First-principles data

Calculations on In3GaP3As in Pm with r2SCAN50 yield a computed direct band gap of 3.428 eV.
With r2SCAN meta-GGA, we obtain for ZrHgSe₂ in R3m an E_f of -1.16 eV per atom.
With BEEF-vdW, we obtain for hexagonal close-packed Pb (relaxed from hcp) (remark: doubtful) an E − E_fcc of 12.30 meV per atom.
With MS0, we obtain for Pd₃MgCu₂ in P3̄m1 (constrained to the Pd₃AgCu₂ lattice) an electronic DOS in a window of about ±0.2 eV centered on the Fermi energy of 0.437 states/eV per atom.
With MACE-MPA-0 (machine-learned potential), we obtain for ZrTiSi in I4/mmm an elastic constant C44 of 84.32 GPa and a Poisson's ratio (Hill) of 0.256.
Calculations on Ge₃S₅Se in Cm (+3% equibiaxial strain in (001)) with SCAN+rVV10 yield a strain-induced change in total energy of 8.647 meV per atom and an average in-plane stress (tensile positive) of 2.114 GPa.
Calculations on Ruddlesden-Popper Sr₂TiO₄ (+0.5% equibiaxial strain in (110)) with r2SCAN meta-GGA yield a lattice strain Δd/d0 of the (110) planes of -0.314 %.
With DFT (PBEsol), we obtain for Y₂BiSbSe₆ in Pm (constrained to the Y₂BiSbS₆ lattice) a minimum optical phonon frequency ω_min at the Γ point (imaginary modes negative) of 47.71 cm^-1.
With rVV10, we obtain for CrAlS3 in Cmc21 an E_f of -1.03 eV per atom.
Calculations on HgZn3Se2Te2 in P3m1 with DFT (PBEsol) yield an E_f of -0.39 eV per atom.
Calculations on KRbGeAs₂ in Ima2 with AM05 (remark: doubtful) yield an average electron effective mass of 0.17 m_0.
With MS-PBEl, we obtain for ordered Cd₀.₂₅Zn₀.₇₅Se in P4̄m2 (+1.5% equibiaxial strain in (110)) a strain-induced change in total energy of 3.624 meV per atom and an average in-plane stress (tensile positive) of 1.324 GPa.
With DFT (PBEsol), we obtain for Si₃GeSn₂ in P3m1 (-1.5% equibiaxial strain in (0001)) a computed energy band gap of 0.00 eV.
Calculations on Zr4InSnN2 in P-6m2 with DFT (PBEsol) (remark: without LO-TO splitting) yield a highest Γ-point phonon frequency of 525 cm^-1.
Calculations on Ca₆S₅Se in C2/m with PET-OMAD-S (machine-learned potential) yield a compression modulus of 59 GPa.
Calculations on monoclinic BaBiO₃ in C2/m (+1% equibiaxial strain in (001)) with r2SCAN meta-GGA (remark: without LO-TO splitting) yield a highest Γ-point phonon frequency of 505 cm^-1. When unstrained BaBiO3 (monoclinic distorted perovskite, C2/m) is measured, the highest zone-centre phonon is 570 cm⁻¹ (Raman scattering).
With r2SCAN meta-GGA, we obtain for RuGa2 in Fddd (at 9 GPa) a lattice parameter a of 4.654 angstrom, a lattice parameter b of 8.030 angstrom, a cell length c of 8.598 angstrom, a density of 9.943 g/cm3, an average nearest-neighbor distance of 2.530 angstrom and a shortest center-to-vertex distance in the Ru coordination polyhedron of 2.530 angstrom. Experiment gives RuGa2 (orthorhombic TiSi2 type, Fddd) a = 8.19, c = 8.712 Å (ceramic, powder XRD, on the paper's own axes).
With SevenNet-0 (machine-learned potential), we obtain for In₃Al₂GaSb₆ in P31m (-0.75% equibiaxial strain in (0001)) a strain-induced change in total energy of 0.717 meV per atom and an average in-plane stress (tensile positive) of -0.452 GPa.
With DFT (PBEsol), we obtain for CaMg₅Se₆ in Cm a static dielectric constant κ of 7.2.
Calculations on Ti₂V₂CN₃ in Cmmm with HSE06 hybrid DFT yield an E_f of -1.32 eV per atom.
With DFT (PBEsol), we obtain for CrPdFe₃Ni in R3m (remark: doubtful) a compression modulus of 166 GPa.
With r2SCAN meta-GGA, we obtain for NaCaLuH₆ in P6̄ (at 10 GPa) a minimum optical phonon frequency ω_min at the Γ point (imaginary modes negative) of 90.64 cm^-1.
With PET-MAD-S 1.6 (machine-learned potential), we obtain for Cs₂SrCdBr₆ in Fm3̄m (remark: without LO-TO splitting) a highest Γ-point phonon frequency of 180 cm^-1.
Calculations on Ba₂AuO₂F in R3̄m with DFT (PBEsol) yield a computed energy band gap of 2.21 eV.